DFT results

1. BaCaTi2O6 (P4mm), (001) in-plane biaxial strain of -1%: rigid-ion Morse (force field) (remark: doubtful: it relaxed to a cell whose proportions differ from the given one's by over 8%) V/N 12.0 A^3/atom
2. InCrO3 (R3c), (10-10) in-plane biaxial strain of +1%: vdW-DF2 maximum spin magnetic moment on a single atom 2.817 μB; vs experiment: unstrained InCrO3 (Pnma): ordered moment = 2.5 μB (for Cr, 1.5 K, neutron powder diffraction)
3. GeAl2SiO6 (P-6m2), at p = 3 GPa: r²SCAN DOS within ~0.2 eV of E_F 0.156 states/eV per atom
4. niobium tetrachloride (C2/m), at p = 2 GPa: HSE06@PBE calculated E_g 1.80 eV
5. CrMoO6 (P4/mmm): PET-OMAD-S (machine-learned potential) V/N 12.6 A^3/atom
6. 10H-silicon carbide (P3m1), [0001] axis strained by -3.6%, remaining dimensions unchanged: GGA-PBEsol total energy per atom referenced to zero strain 25.03 meV/atom, tension-positive uniaxial stress -20.97 GPa
7. Ca2MgPdHg (Imm2): PET-OMat-S (machine-learned potential) (remark: without LO-TO splitting) top zone-centre optical mode 241 1/cm
8. L12-ordered CuPt3, applied [110]–[001] shear of +3.6%: GGA-PBE DOS within ~0.2 eV of E_F 0.861 states/eV per atom, average Fermi velocity 3.850 10⁵ m/s, total energy per atom referenced to zero strain 5.894 meV/atom, shear stress 3.561 GPa